{"formula": "NbCu7", "sg": "Fm-3m", "xc": "OFR2", "remark": "doubtful: a missing or small moment may come from starting with too little spin, or none", "density of states within about 0.2 eV of the Fermi level [states/eV per atom]": 0.993, "largest spin moment on one atom [μB]": 0.000}
{"formula": "PtZn7", "sg": "Fm-3m", "xc": "DFT-HSE06", "remark": "doubtful: it includes the strain energy of another functional's geometry", "energy of formation [eV per atom]": -0.2}
{"formula": "K4AuCuAsP", "sg": "Cm", "case": "at 3 GPa", "xc": "HSE12", "calculated band gap [eV]": 1.9}
{"formula": "CuPbF6", "sg": "P-3", "xc": "DFT-HSE06", "remark": "doubtful", "largest spin moment on one atom [μB]": 1.194}
{"formula": "Cs3NbO8", "sg": "I-42m", "case": "on the lattice of Rb3NbO8", "xc": "GW (G₀W₀@HSE06)", "calculated band gap [eV]": 6.1}
{"formula": "BiN9", "sg": "R-3", "xc": "HSE06+D3", "calculated smallest direct gap [eV]": 3.845, "hole mass (harmonic mean over directions) [m_e]": 1.970}
{"formula": "MgCrRh4Ga2", "sg": "P4/mmm", "xc": "MS-PBEl", "net moment [μB per atom]": 0.0}
{"formula": "CuAu3Ag2In4Sn2", "sg": "Pmm2", "xc": "DFT-PBEsol", "energy of formation [eV per atom]": -0.1}
{"formula": "Ru3Ir4Co", "sg": "Amm2", "xc": "SevenNet-l3i5 (machine-learned potential)", "bulk modulus [GPa]": 326}
{"formula": "NiAgMn3", "sg": "Cm", "xc": "DFT (LDA)", "remark": "doubtful: it includes the strain energy of another functional's geometry", "energy of formation [eV per atom]": 0.5}
{"formula": "Cu2ZnCdGa2S6", "sg": "P1", "case": "+1.2% biaxial strain in the (001) plane", "xc": "DFT-r2SCAN", "calculated band gap [eV]": 0.8}
{"formula": "VCu8", "sg": "I4/mmm", "xc": "DFT-r2SCAN", "density [g/cm³]": 8.626, "mean distance to the nearest neighbour [Å]": 2.513, "lattice constant a [Å]": 7.625, "lattice constant c [Å]": 3.704, "mean distance from the Cu site to its 12 nearest neighbours [Å]": 2.565}
{"formula": "Cr2Ni2AgAu3", "sg": "Fmmm", "xc": "MACE-MPA-0 (machine-learned potential)", "remark": "without LO-TO splitting", "top optical phonon [cm⁻¹]": 232}
{"formula": "Ti4AgAl5", "sg": "P4/mmm", "xc": "AM05", "density of states within about 0.2 eV of the Fermi level [states/eV per atom]": 0.753}
{"formula": "MgAl2SnO6", "sg": "P-3m1", "xc": "PBE0", "calculated smallest direct gap [eV]": 2.464}
{"formula": "HgBe2Te3", "sg": "Imm2", "xc": "DFT-r2SCAN", "remark": "doubtful", "mean electron mass [electron masses]": 0.45}
{"formula": "YV2Ru3", "sg": "P4/mmm", "xc": "MACE-MPA-0 (machine-learned potential)", "volume [Å³ per atom]": 16}
{"formula": "Ba2CuO3", "sg": "Immm", "case": "+1.2% biaxial strain in the (001) plane", "xc": "DFT-PBEsol", "reflectance at 589 nm [%]": 16.02, "refractive index at 589 nm": 2.232, "extinction coefficient at 589 nm": 0.430, "refractive index at 193 nm": 2.192, "extinction coefficient at 193 nm": 0.726}
{"formula": "yttrium orthoniobate (YNbO4)", "sg": "I41/amd", "lab value": "YNbO4 (M fergusonite (monoclinic), C2/c): highest zone-centre phonon = 832 cm⁻¹ (Raman-active modes only, Raman spectroscopy)", "xc": "MACE-MPA-0 (machine-learned potential)", "remark": "without LO-TO splitting", "top optical phonon [cm⁻¹]": 873}
{"formula": "C24Cl16N2", "sg": "P21/c", "xc": "r2SCAN+D3(BJ)", "mean distance from the Cl site to its first shell of neighbours [Å]": 1.715}
{"formula": "LaIrSbO6", "sg": "P312", "xc": "DFT-HSE06", "net moment [μB per atom]": 0.1}
{"formula": "V2TiZr2N5", "sg": "R3m", "case": "+1.5% uniaxial strain along [0001], other dimensions held", "xc": "DFT-r2SCAN", "mean distance to the nearest neighbour [Å]": 2.154, "shortest distance from V to its first shell of neighbours [Å]": 2.123, "longest distance from V to its first shell of neighbours [Å]": 2.139}
{"formula": "rock salt cadmium monosulfide", "sg": "Fm-3m", "case": "-3% biaxial strain in the (110) plane", "lab value": "unstrained CdS (F-43m): volume = 24.81 Å³/atom (diffraction)", "xc": "DFT-HSE06", "volume [Å³ per atom]": 20}
{"formula": "Al8P5As3", "sg": "Amm2", "xc": "DFT-r2SCAN", "longitudinal speed of sound in a polycrystal [km/s]": 7.213, "transverse speed of sound in a polycrystal [km/s]": 4.122, "elastic Debye temperature [K]": 491.2}